r²SCAN predicts that Ba1 O6 Se2 Sr1 (R-3) has an electrons per atom (filled shells, Ba 5p) of 6.0, a band centre from the valence band top (filled shells, Ba 5p) of -11.22 eV, an electrons per atom (filled shells, Se 4p) of 2.2, a band centre from the valence band top (filled shells, Se 4p) of -4.97 eV, an electrons per atom (filled shells, O 2p) of 5.0 and a band centre from the valence band top (filled shells, O 2p) of -2.64 eV.

r²SCAN predicts that Ag1 In3 Ti12 (P4/mmm) has a site moments (Ag) of 0.06 μB.

r²SCAN gives Tl2Ba(CO3)2 (R-3m) a computed least direct gap of 3.42 eV and a computed band gap with spin-orbit coupling of 3.21 eV.

r2SCAN+U predicts that NiAuO2 (R-3m) (remark: metallic, and in good metals electrons carry most of the heat) has a bulk over shear modulus of 3.38, a longitudinal sound speed of 4.79 km/s, a transverse sound speed of 2.21 km/s, a mean sound speed of 2.49 km/s, a Debye temperature of 328 K and a minimum lattice thermal conductivity of 1.0 W/(m K).

r²SCAN predicts that Cu1 Li3 P3 (C2/m) has a nearest neighbours (P–P) of 2.15 Å, a nearest neighbours (Cu–P) of 2.30 Å and a nearest neighbours (Li–P) of 2.56 Å.

r²SCAN predicts that La1 Li6 Pd2 (P4/mmm) has a width of hyperbolic range of 0.00 eV and a mean interband ε2 from 800 to 2500 nm of 31.

r²SCAN gives Cu1 S2 Sb1 (C2/c) a volume of 21.6 Å³ per atom. In experiments on Cu1 S2 Sb1 (Pnma), the volume is 20.70 Å³/atom (diffraction).

r²SCAN predicts that Bi1 O4 Yb1 (P2/c) has a hole mass (at 12° from [10−1]) of 2.7 m_e, a hole mass (at 10° from [101]) of 4.6 m_e and a hole mass (along b) of 47 m_e.

r²SCAN gives Al8 Mg1 Y3 (P3m1) a states at the Fermi level per eV per atom of its element (Y 4d) of 0.96 and a states at the Fermi level per eV per atom of its element (Al 3p) of 0.33.

r2SCAN+U+rVV10 predicts that Br8 Cs1 Rb1 V2 (R-3) has a nearest neighbours (V–Br) of 2.38 Å, a nearest neighbours (Rb–Br) of 3.44 Å and a nearest neighbours (Cs–Br) of 3.72 Å.

r2SCAN+rVV10 predicts that La1 Mg2 Sb2 (P-3m1) has a field gradient Vzz (La) of -0.16 ×10²¹ V/m², a field gradient's asymmetry (La) of 0.00, a quadrupole coupling size (La) of 0.780 MHz, a highest NQR line (La) of 0.167 MHz, a field gradient Vzz (Mg) of -0.05 ×10²¹ V/m² and a field gradient's asymmetry (Mg) of 0.00.

r²SCAN predicts that Mo3 Ru1 V3 (P2_1/m) has a nearest neighbours (V–Ru) of 2.59 Å, a nearest neighbours (V–Mo) of 2.61 Å and a nearest neighbours (Mo–Ru) of 2.62 Å.

r²SCAN predicts that O5 Pb3 (Cmce) has a mean Bader basin volume (Pb) of 17.2 Å³ and a mean Bader basin volume (O) of 14.1 Å³.

HSE gives O24 Sc7 V9 (P1) a computed band gap of 2.53 eV.

HSE predicts that LaAuAsF (P4/nmm) has a computed band gap of 0.00 eV.

r2SCAN+rVV10 gives Ca1 Ni1 Sr1 Zn1 (R3m) a highest NQR line (Zn) of 5.69 MHz.

r²SCAN predicts that Ag2 Cu1 Y4 Zn1 (R-3m) has a field gradient Vzz (Cu) of 0.36 ×10²¹ V/m², a field gradient's asymmetry (Cu) of 0.00, a quadrupole coupling size (Cu) of 1.92 MHz, a highest NQR line (Cu) of 0.961 MHz, a field gradient Vzz (Ag) of -0.03 ×10²¹ V/m² and a field gradient Vzz (Zn) of -0.53 ×10²¹ V/m².

r2SCAN+rVV10 gives As2 Ba2 Pd1 (C2/m) a mean Bader basin volume (Ba) of 27.7 Å³, a mean Bader basin volume (Pd) of 24.2 Å³ and a mean Bader basin volume (As) of 31.6 Å³.

r²SCAN predicts that C6 Mn21 V2 (P1) has a resistivity times mean free path along worst axis of 66.6 ×10⁻¹⁶ Ω m² and a spin polarisation of current of -11 %.

r²SCAN gives TiPtGa2 (Cmcm) a quadrupole coupling size (Ga) of 10.8 MHz and a highest NQR line (Ga) of 5.83 MHz.

r²SCAN gives Ca1 Pd4 Si12 (Im-3) a states at the Fermi level of 0.46 per eV per atom.

r²SCAN predicts that Pd5 Sr1 (P6/mmm) has a bulk modulus of 121 GPa.

r2SCAN+rVV10 predicts that ordered Hg0.5Zn0.5Se (R3m) has a mean electron effective mass of 0.04 electron masses.

r2SCAN+rVV10 predicts that Bi4 Pd1 (P4/nbm) has a mean Bader charge (Pd) of -0.55 e and a mean Bader charge (Bi) of 0.14 e.